Calculated properties

* SrThIr (space group Cmcm): r2SCAN+rVV10 ΔHf -0.58 eV atom⁻¹
* Na4BaO3 (space group R-3m): DFT (r2SCAN) cell volume per atom 15.7 Å³/atom
* ThAu2Hg (space group Pmmn): DFT (r2SCAN) cell volume per atom 22.5 Å³/atom
* GaN: GaN with 1 C, 1 O and 1 H added, and 2 Ga and 1 N removed, structure 49df2c: DFT (r2SCAN) energy referenced to the starting point -15.81 eV
* BaNiTeO6 (space group P312), neutral O vacancy (V_O), at the O-rich extreme: r2SCAN+U defect formation energy 1.35 eV
* Nb2GeSiSb2 (space group P-4m2): r2SCAN+rVV10 magnetization M 0.00 Bohr magnetons per atom
* 6R-TaSe2: optB86b-vdW cell volume per atom 21.9 Å³/atom [lab value: TaSe2 (P63/mmc): volume = 21.67 Å³/atom (diffraction)]
* ThSi2-type BaGe2: DFT-PBE cell volume per atom 28.7 Å³/atom [lab value: volume = 27.76 Å³/atom (diffraction)]
* cubic antiperovskite K3OI: hybrid DFT (HSE06) calculated Eg 2.37 eV
* Heusler Rh2MnPb: DFT (r2SCAN) largest site-resolved magnetic moment 4.08 μ_B, saturation magnetization 0.91 T, absolute DOS spin polarization at EF 58 % [lab value: saturation moment per atom = 1.03 μB (L2_1)]
* HfO2: the (−111) surface of monoclinic HfO2 with 1 N and 3 H added, and 2 O removed, structure db7214: PBEsol energy referenced to the starting point -0.72 eV
* Ca2PrMg4Ge4 (121) surface (space group Immm): DFT (r2SCAN) surface energy γ 0.73 J/m²
* Ni3Cu4Al8 (space group Pm-3m): DFT-PBE calculated Eg 0.00 eV
* LaScS3 (space group Pnma): r2SCAN+rVV10 ρ_calc 4.11 g/cm³, decomposition energy (negative if stable) -25 meV atom⁻¹, cohesive energy per atom 5.95 eV atom⁻¹
* KTh2N3 (0001) surface (space group P-3m1): r2SCAN+rVV10 work function φ 1.58 eV
* SmPtAgSn2 (space group P4/nmm): DFT (r2SCAN) (remark: 4f moments left out) magnetization M 0.00 Bohr magnetons per atom
* Si: silicon with 1 B and 1 H added, and 3 Si removed, structure 4336a6: PBEsol energy referenced to the starting point -0.32 eV
* Si(111) with mixed H/I/OH termination (1/3 ML each) under −2% strain: r2SCAN ionization potential (IP) 4.94 eV, EA 4.40 eV
* ThMoB4 (space group Cmmm): DFT (r2SCAN) ΔHf -0.60 eV atom⁻¹
* Zr3Mo2Ga4 (space group P63/mcm), (11-22) surface: DFT (r2SCAN) work function φ 4.22 eV
* chalcopyrite CuGaTe2 (space group I-42d): hybrid DFT (HSE06) calculated Eg 1.33 eV [lab value: band gap = 1.23 eV (chalcopyrite)]
* double perovskite Ba2YSbO6 (space group Fm-3m): DFT (r2SCAN) calculated min. direct gap 4.76 eV
* Lu2YPt (space group Pnma): DFT (r2SCAN) magnetization M 0.11 Bohr magnetons per atom
* CaThBi4 (space group Cmcm): r2SCAN+rVV10 ρ_calc 9.87 g/cm³, decomposition energy (negative if stable) 6 meV atom⁻¹, cohesive energy per atom 3.79 eV atom⁻¹, density of states at the Fermi energy 0.39 per eV per atom